First-principles data

At the GGA-PBEsol level, Na2MgZnAs2 (P-4m2, #115) (+1% (001) biaxial strain) shows an a-axis length of 4.264 Å, a c lattice constant of 7.068 Å, a D_calc of 3.688 g/cm^3, a mean nearest-neighbour distance of 2.753 Å, a minimum first-shell distance around Zn of 2.632 Å and a largest Zn–ligand distance in the first coordination shell of 2.632 Å.

According to r²SCAN, Co4GeSi3 (P21, #4) (+1.2% strain applied along the [010] axis) has an a-axis length of 5.266 Å, a b of 6.070 Å, a c lattice constant of 5.888 Å, a D_calc of 6.928 g/cm^3, a mean nearest-neighbour distance of 2.278 Å and a minimum first-shell distance around Co of 2.266 Å.

According to GGA-PBE, NaLi3H4 (Pmmm) (-1.5% biaxial strain in the (100) plane) has an a-axis length of 2.989 Å, a b of 4.208 Å, a c lattice constant of 5.961 Å, a D_calc of 1.060 g/cm^3, a mean nearest-neighbour distance of 2.038 Å and a minimum first-shell distance around Li of 1.988 Å.

At the GGA-PBEsol level, Al4PAs2Sb (R3m, #160) shows an a-axis length of 4.062 Å, a c lattice constant of 39.92 Å, a D_calc of 3.585 g/cm^3, a mean nearest-neighbour distance of 2.453 Å, a minimum first-shell distance around Sb of 2.577 Å and a largest Sb–ligand distance in the first coordination shell of 2.652 Å.

At the GGA-PBE level, NaLiTaNbO6 (R3, #146) shows an a-axis length of 5.324 Å, a c lattice constant of 15.29 Å, a D_calc of 5.307 g/cm^3, a mean nearest-neighbour distance of 1.976 Å, a minimum first-shell distance around O of 1.894 Å and a largest O–ligand distance in the first coordination shell of 2.159 Å.

According to GGA-PBE, In5S5Cl (P21/m, #11) (+0.75% (001) biaxial strain) has an a-axis length of 9.144 Å, a b of 4.014 Å, a c lattice constant of 15.22 Å, a D_calc of 4.585 g/cm^3, a mean nearest-neighbour distance of 2.658 Å and a minimum first-shell distance around S of 2.541 Å. As measured, In5S5Cl (P21/m) has a = 8.927, b = 3.906, c = 14.951 Å (X-ray diffraction, on the paper's own axes).

According to GGA-PBE, NiCuAl (Imm2, #44) has an a-axis length of 2.747 Å, a b of 3.302 Å, a c lattice constant of 8.065 Å, a D_calc of 6.773 g/cm^3 and a mean nearest-neighbour distance of 2.511 Å.

At the GGA-PBEsol level, Ga3AlAs4 (R3m) (+1% uniaxial strain along [1-100]) shows an a-axis length of 4.032 Å, a c lattice constant of 39.16 Å, a D_calc of 4.872 g/cm^3, a mean nearest-neighbour distance of 2.453 Å, a minimum first-shell distance around Ga of 2.449 Å and a largest Ga–ligand distance in the first coordination shell of 2.465 Å.

According to GGA-PBEsol, Sc2AlGaSiO8 (Cm, #8) (-1% (010) biaxial strain) has an a-axis length of 11.37 Å, a b of 2.938 Å, a c lattice constant of 9.567 Å, a D_calc of 4.277 g/cm^3, a mean nearest-neighbour distance of 1.856 Å and a minimum first-shell distance around Sc of 1.936 Å.

At the r²SCAN level, IrMoO5 (Amm2, #38) (-1.2% (001) biaxial strain) shows an a-axis length of 3.717 Å, a b of 3.875 Å, a c lattice constant of 12.45 Å, a D_calc of 6.819 g/cm^3, a mean nearest-neighbour distance of 1.870 Å and a minimum first-shell distance around Ir of 1.859 Å.

At the GGA-PBEsol level, ZnGeSi2N4 (I-4, #82) shows an a-axis length of 4.689 Å, a c lattice constant of 8.134 Å, a D_calc of 4.647 g/cm^3, a mean nearest-neighbour distance of 1.857 Å, a minimum first-shell distance around Ge of 2.253 Å and a largest Ge–ligand distance in the first coordination shell of 2.253 Å.

At the GGA-PBEsol level, Co2Ir (I4/mmm, #139) (external pressure of 5 GPa) shows an a-axis length of 2.589 Å, a c lattice constant of 10.33 Å, a D_calc of 14.86 g/cm^3, a mean nearest-neighbour distance of 2.476 Å, a minimum first-shell distance around Ir of 2.552 Å and a largest Ir–ligand distance in the first coordination shell of 2.589 Å.

At the r2SCAN+D3(BJ) level, moschelite (HgI) shows an a-axis length of 4.939 Å, a c lattice constant of 11.77 Å, a D_calc of 7.576 g/cm^3, a mean nearest-neighbour distance of 2.697 Å, a minimum first-shell distance around Hg of 2.626 Å and a largest Hg–ligand distance in the first coordination shell of 2.767 Å. Measurements on it find a = 4.92, c = 11.61 Å (tetragonal) and a density of 7.78 g/cm³ (tetragonal).

At the DFT-LDA level, Sr2AlNbO6 (P4/mmm, #123) (+1.6% (001) biaxial strain) shows an a-axis length of 3.951 Å, a c lattice constant of 7.622 Å, a D_calc of 5.458 g/cm^3, a mean nearest-neighbour distance of 2.064 Å, a minimum first-shell distance around Nb of 1.927 Å and a largest Nb–ligand distance in the first coordination shell of 1.976 Å.

At the GGA-PBE level, hexagonal BaVSe3 (+3% (0001) biaxial strain) shows an a-axis length of 7.226 Å, a c lattice constant of 5.913 Å, a D_calc of 5.281 g/cm^3, a mean nearest-neighbour distance of 2.745 Å, a minimum first-shell distance around Ba of 3.613 Å and a largest Ba–ligand distance in the first coordination shell of 3.639 Å. In the lab, unstrained BaVSe3 (P63/mmc) shows a = 6.999, c = 5.862 Å (diffraction).

At the DFT-LDA level, HfVO4 (Pmc21, #26) (-0.5% strain applied along the [001] axis) shows an a-axis length of 3.807 Å, a b of 9.077 Å, a c lattice constant of 5.798 Å, a D_calc of 4.864 g/cm^3, a mean nearest-neighbour distance of 1.854 Å and a minimum first-shell distance around Hf of 1.905 Å.

According to GGA-PBEsol, kotoite-type Mg3B2O6 has an a-axis length of 4.503 Å, a b of 5.378 Å, a c lattice constant of 8.426 Å, a D_calc of 3.101 g/cm^3, a mean nearest-neighbour distance of 1.571 Å and a minimum first-shell distance around B of 1.382 Å. Experiment gives it a = 4.497, b = 5.398, c = 8.416 Å (diffraction, on the paper's own axes) and a density of 3.04 g/cm³ (kotoite, given as specific gravity).

According to GGA-PBEsol, β-FeB (Pnma, #62) has an a-axis length of 5.357 Å, a b of 2.939 Å, a c lattice constant of 3.969 Å, a D_calc of 7.085 g/cm^3, a mean nearest-neighbour distance of 1.958 Å and a minimum first-shell distance around B of 1.791 Å. Experiment gives it a = 5.51, b = 2.95, c = 4.06 Å (powder, room-temperature XRD, on the paper's own axes) and a density of 6.75 g/cm³.

According to GGA-PBEsol, Na6AsPS4Se4 (P1, #1) has an a-axis length of 7.091 Å, a b of 7.121 Å, a c lattice constant of 7.158 Å, a D_calc of 3.163 g/cm^3, a mean nearest-neighbour distance of 2.448 Å and a minimum first-shell distance around S of 2.055 Å.

At the PBE+D3(BJ) level, W3NbS8 (P-6m2, #187) shows an a-axis length of 3.188 Å, a c lattice constant of 24.08 Å, a D_calc of 7.059 g/cm^3, a mean nearest-neighbour distance of 2.421 Å, a minimum first-shell distance around W of 2.413 Å and a largest W–ligand distance in the first coordination shell of 2.414 Å.

At the PBE+U level, BaSrNi3F10 (C2/m, #12) shows an a-axis length of 18.55 Å, a b of 5.954 Å, a c lattice constant of 7.745 Å and a lattice angle β of the conventional cell of 110.8 deg.

At the GGA-PBEsol level, YBiV2O8 (I-4m2, #119) (+1.5% (110) biaxial strain) shows an a-axis length of 7.188 Å, a c lattice constant of 6.423 Å, a D_calc of 5.286 g/cm^3, a mean nearest-neighbour distance of 1.820 Å, a minimum first-shell distance around V of 1.715 Å and a largest V–ligand distance in the first coordination shell of 1.720 Å.

At the GGA-PBE level, Mn4Hf2Si5 (Ibam, #72) shows an a-axis length of 7.507 Å, a b of 15.75 Å and a c lattice constant of 5.020 Å.

According to GGA-PBEsol, CoSe (P63/mmc) (+1.5% uniaxial strain along [0001]) has an a-axis length of 3.538 Å, a c lattice constant of 5.191 Å, a D_calc of 8.137 g/cm^3, a mean nearest-neighbour distance of 2.420 Å, a minimum first-shell distance around Co of 2.420 Å and a largest Co–ligand distance in the first coordination shell of 2.596 Å. Measurements on unstrained CoSe (NiAs type, P63/mmc) find a = 3.629, c = 5.301 Å. Measurements on unstrained CoSe (P63/mmc) find a density of 7.65 g/cm³ (288 to 298 K).

According to GGA-PBE, Fe14CoNi (Cmmm, #65) has an a-axis length of 5.688 Å, a b of 8.056 Å, a c lattice constant of 8.060 Å, a D_calc of 8.088 g/cm^3, a mean nearest-neighbour distance of 2.459 Å and a minimum first-shell distance around Co of 2.449 Å.

At the GGA-PBE level, LaNi2P2 (I4/mmm) shows an a-axis length of 4.009 Å, a c lattice constant of 9.652 Å, a D_calc of 6.812 g/cm^3, a mean nearest-neighbour distance of 2.470 Å, a minimum first-shell distance around La of 3.104 Å and a largest La–ligand distance in the first coordination shell of 3.137 Å. In experiments on it, a = 4.007, c = 9.632 Å (295 K, X-ray diffraction).

According to r²SCAN, Ni2AuIn3 (Cmmm) has an a-axis length of 5.590 Å, a b of 9.081 Å, a c lattice constant of 4.432 Å, a D_calc of 9.726 g/cm^3 and a mean nearest-neighbour distance of 2.665 Å.

At the r²SCAN level, C16 Zr2Ni (I4/mcm) shows an a-axis length of 6.469 Å, a c lattice constant of 5.245 Å, a D_calc of 7.298 g/cm^3, a mean nearest-neighbour distance of 2.708 Å, a minimum first-shell distance around Ni of 2.622 Å and a largest Ni–ligand distance in the first coordination shell of 2.751 Å. As measured, it has a = 6.487, c = 5.266 Å (diffraction) and a density of 7.234 g/cm³ (single crystal, 293 K).

According to DFT-LDA, MgAg2 (Immm, #71) (-2.25% strain applied along the [001] axis) has an a-axis length of 3.019 Å, a b of 3.849 Å, a c lattice constant of 8.518 Å, a D_calc of 8.054 g/cm^3, a mean nearest-neighbour distance of 2.828 Å and a minimum first-shell distance around Mg of 2.828 Å.

According to GGA-PBE, HfWO5 (Pmn21, #31) has an a-axis length of 3.861 Å, a b of 3.947 Å, a c lattice constant of 13.35 Å, a D_calc of 7.223 g/cm^3 and a mean nearest-neighbour distance of 1.903 Å.

According to GGA-PBE, HfZrO4 (P-4m2, #115) (+1% strain applied along the [110] axis) has an a-axis length of 3.619 Å, a c lattice constant of 5.248 Å, a D_calc of 8.063 g/cm^3, a mean nearest-neighbour distance of 2.075 Å, a minimum first-shell distance around Zr of 2.080 Å and a largest Zr–ligand distance in the first coordination shell of 2.080 Å.

At the GGA-PBEsol level, TaZr2N3 (I4/mmm, #139) shows an a-axis length of 3.178 Å, a c lattice constant of 13.46 Å, a D_calc of 9.907 g/cm^3 and a mean nearest-neighbour distance of 2.218 Å.